compound, space group, case, experiment, method, remark, result
cubic AlN, "F4̄3m, cubic", "biaxial ε_∥ = +2%, (111) plane", "unstrained AlN (zincblende, F-43m): band gap 5.4 eV (indirect)", GW (G0W0@PBE), -, calculated band gap 4.50 eV
tetragonal TiZrSr₂O₆, "I4/m, tetragonal", "biaxial ε_∥ = +1.5%, (110) plane", -, GGA-PBE, doubtful, hole mass (harmonic mean over directions) 2.104 m_e
trigonal Mo₂Se₃Te, "P3m1, trigonal", -, -, PBE+D3(BJ), -, lattice constant a 3.331 Å; lattice constant c 12.97 Å; density 7.416 g/cm³; mean distance to the nearest neighbour 2.561 Å
orthorhombic Nb₂TaP₃, "Cmmm, orthorhombic", -, -, MACE-MPA-0 (machine-learned potential), -, volume 15.9 Å³ per atom
InGa3P2As2, Pmm2, +1% biaxial strain in the (001) plane, -, GGA-PBEsol, -, electron effective mass 0.04 electron masses
monoclinic MoWS₂Se₂, "Pm, monoclinic", "biaxial ε_∥ = +2%, (001) plane", -, GFN1-xTB (tight binding), -, electron effective mass 0.88 electron masses
rhombohedral AlGa₂InO₆, "R3, rhombohedral", -, -, GGA-PBEsol, -, calculated band gap 2.67 eV
CdCl2-type CoCl₂, "R3̄m, rhombohedral", -, -, DFT-LDA, -, lowest optical phonon at the zone centre (negative if imaginary) 162.2 cm⁻¹
orthorhombic Ti₂MoHf₂N₅, "Imm2, orthorhombic", -, -, DFT-LDA, -, density of states within about 0.2 eV of the Fermi level 0.497 states/eV per atom
trigonal ZnMgO₂, "P3̄m1, trigonal", "ε_[112̄0] = -2.4%, uniaxial", -, r²SCAN, -, "hole mass (harmonic mean over directions) 1.253 m_e; energy relative to the unstrained cell 4.837 meV/atom; uniaxial stress, positive in tension -6.917 GPa"
2H-Si, -, "ε_[0001] = +2.4%, uniaxial", -, r²SCAN, -, lowest optical phonon at the zone centre (negative if imaginary) 118.4 cm⁻¹
orthorhombic AlGa₃As₄, "Pmm2, orthorhombic", "ε_[100] = +3%, uniaxial", "Ga0.75Al0.25As (alloy, F-43m): band gap 1.81 eV (film, 300 K, direct, reflectivity)", HSE06@PBE, -, calculated band gap 1.30 eV
tetragonal NbRuPb₂O₆, "P4/mmm, tetragonal", -, -, SCAN, -, density of states within about 0.2 eV of the Fermi level 0.477 states/eV per atom; largest spin moment on one atom 0.000 μB
monoclinic Mo₂WN₃, "C2/m, monoclinic", "ε_[001] = +1.2%, uniaxial", -, GGA-PBEsol, -, volume 9.9 Å³ per atom
MgMnSSe, -, "2D form, with the lattice vectors of MnFeSSe", -, GGA-PBEsol, -, calculated band gap 0.00 eV
orthorhombic WMo₃Se₈, "Imm2, orthorhombic", "biaxial ε_∥ = +2.4%, (010) plane", -, PBE+D3(BJ), -, "hole mass (harmonic mean over directions) 0.779 m_e; energy relative to the unstrained cell 14.76 meV/atom; mean in-plane stress, positive in tension 4.921 GPa"
PbGe3S2Se2, Imm2, -, -, MACE-MPA-0 (machine-learned potential), -, formation energy -0.28 eV per atom
orthorhombic GeSi₂, "Imm2, orthorhombic", "biaxial ε_∥ = +0.8%, (001) plane", -, GW (G0W0@PBE), -, calculated band gap 0.86 eV
orthorhombic Cr₂MoSi₆, "C222, orthorhombic", "biaxial ε_∥ = +0.5%, (010) plane", -, GGA-PBEsol, -, volume 12.4 Å³ per atom
rhombohedral ZrFeO₃, "R3̄, rhombohedral", -, -, GGA-PBEsol, not the ground state, formation energy -2.35 eV per atom
orthorhombic HgCdS₂, "Pmn2₁, orthorhombic", -, -, HSE, -, calculated band gap 1.18 eV
antifluorite K₂Se, -, -, -, vdW-DF-cx, without LO-TO splitting, highest zone-center phonon 123 cm⁻¹
rhombohedral Zr₃HfC₃N, "R3m, rhombohedral", -, -, r²SCAN, -, density of states within about 0.2 eV of the Fermi level 0.157 states/eV per atom
CuSnO2, Imma, -, -, DFT-LDA, -, density of states within about 0.2 eV of the Fermi level 0.525 states/eV per atom; largest spin moment on one atom 0.000 μB
Ba4Zn2AsPBi2, Cm, +3% biaxial strain in the (001) plane, -, GGA-PBE, -, lattice constant a 16.07 Å; lattice constant b 7.092 Å; lattice constant c 7.084 Å; density 5.602 g/cm³; mean distance to the nearest neighbour 2.951 Å; shortest distance from Bi to its first shell of neighbours 2.932 Å
trigonal Ga₆N₅P, "P3m1, trigonal", "biaxial ε_∥ = +3%, (0001) plane", -, GFN1-xTB (tight binding), -, volume 15.3 Å³ per atom
rock-salt ScN, -, "biaxial ε_∥ = +2.4%, (001) plane", unstrained ScN (Fm-3m): volume 11.39 Å³/atom (diffraction), PET-OMat-S+D3(BJ) (machine-learned potential), -, volume 11.6 Å³ per atom
monoclinic Mo₅Ta, "P2/m, monoclinic", -, -, DFT-LDA, -, density 11.84 g/cm³; mean distance to the nearest neighbour 2.689 Å; lattice constant a 2.720 Å; lattice constant b 4.428 Å; lattice constant c 7.694 Å; β of the conventional cell 90.08 °
Ge5Si3, P3m1, -1% uniaxial strain along [11-20], -, Tersoff (force field), -, "energy relative to the unstrained cell 0.978 meV/atom; uniaxial stress, positive in tension -1.446 GPa"
trigonal Co₈MoNbTa₂, "P3m1, trigonal", "biaxial ε_∥ = +2.4%, (0001) plane", -, PET-OMat-S (machine-learned potential), -, volume 12.9 Å³ per atom
monoclinic Ti₂GeSi₃, "C2, monoclinic", "biaxial ε_∥ = -1.5%, (001) plane", -, PET-OMat-S (machine-learned potential), -, "energy relative to the unstrained cell 5.815 meV/atom; mean in-plane stress, positive in tension -4.322 GPa"
trigonal NbSiC₂, "P3m1, trigonal", -, -, optB86b-vdW, -, volume 12.2 Å³ per atom